DFT results

lithium hydroxide (LiOH) [P4/nmm], -1.6% axial strain in the [110] direction | r2SCAN+D3(BJ) | cell volume per atom: 8 Å3/atom; vs expt.: unstrained LiOH (P4/nmm): volume = 9.08 Å³/atom (diffraction)
SiGe2C [P3m1] | rev-vdW-DF2 | DOS near EF (about ±0.2 eV): 0.340 states/eV per atom | avg. Fermi velocity vF: 7.351 10⁵ m/s
Ga4SeS3 [P3m1] | optB88-vdW | computed minimum vertical band gap: 1.242 eV
MgPdGa6 [P4/mmm] | MACE-MPA-0 (machine-learned potential) | cell volume per atom: 19 Å3/atom
B2NAs [P-6m2] | rev-vdW-DF2 | a-axis lattice constant: 3.057 angstrom | unit-cell edge length c: 6.605 angstrom | crystal density: 3.434 g cm⁻³ | average nearest-neighbor distance: 1.765 angstrom
Ba2TiNbS6 [P-3m1] | MACE-MPA-0 (machine-learned potential) | ΔHf: -1.6 eV per atom
Ag2PbGeTe4 [Ama2] | r2SCAN | crystal density: 6.582 g cm⁻³ | average nearest-neighbor distance: 2.703 angstrom | a-axis lattice constant: 11.19 angstrom | lattice parameter b: 11.45 angstrom | unit-cell edge length c: 7.927 angstrom | average Te-site bond length (first coordination sphere): 2.716 angstrom
cadmium telluride (CdTe) | PBE | cell volume per atom: 36 Å3/atom; vs expt.: volume = 34.01 Å³/atom (diffraction)